| formula | symmetry | case | theory | theoretical minimum direct band gap [eV] | observed |
|---|---|---|---|---|---|
| CdZn₃O₄ | Pm, no. 6 | - | revPBE+D3(BJ) | 0.429 | CdZn3O4 (alloy, P63mc): band gap = 2.46 eV (film, near-band-edge luminescence) |
| YScAl₂N₄ | Pmm2, no. 25 | -4.5% uniaxial strain along [100] | HSE06 | 1.830 | - |
| GeSn₂ZnO₄ | Imm2, no. 44 | at 3 GPa | HSE06@PBE | 2.056 | - |
| Na₂TaNbO₆ | P4/mmm, no. 123 | -3% biaxial strain in the (001) plane | HSE06@PBE | 3.972 | - |
| sodium bismuth titanate (NaBiTi₂O₆) | P4/mmm, no. 123 | - | PBE+U | 2.624 | Na0.5Bi0.5TiO3 (alloy, R3c): optical gap = 3.03 eV (ceramic, UV-visible) |
| Cu₄SiCO₆ | C2, no. 5 | at 8 GPa | PBE+D3(BJ) | 1.497 | - |
| Mg2In2O5 | P63/mmc | - | PBE | 1.642 | - |
| SnWO5 | Pmc21 | +1% biaxial strain in the (100) plane | HSE06 | 4.270 | - |
| YNbO4 | Cmmm | at 1.5 GPa | HSE06@PBE | 4.490 | YNbO4 (C2/c): optical gap = 4.4 eV (at an unstated temperature, from Tauc plots of transmittance, on a single crystal) |
| spinel Sn₂SiN₄ | - | - | HSEsol | 2.761 | - |
| Sb2Se3 | Pnma | - | r2SCAN+D3(BJ) | 1.016 | smallest direct gap = 1.17 eV (orthorhombic, 298 K) |
| Ga₃AlN₄ | P3m1, no. 156 | - | PBE | 2.042 | Ga3AlN4 (alloy, P63mc): band gap = 3.95 eV (film, 106 nm, 300 K, spectroscopic ellipsometry) |
| Mg3Al2O6 | R3m | - | LDA | 3.673 | - |
| zirconium titanate (ZrTiO₄) | P4̄m2, no. 115 | - | HSE06 | 3.936 | ZrTiO4 (alloy, Pbcn): band gap = 3.65 eV (diffuse reflectance at room temperature) |
| Sn2S3Se | P3m1 | - | GW (G₀W₀@LDA) | 1.446 | - |
| Te₂Ta₂Se₉ | Fdd2, no. 43 | - | PBEsol | 0.515 | - |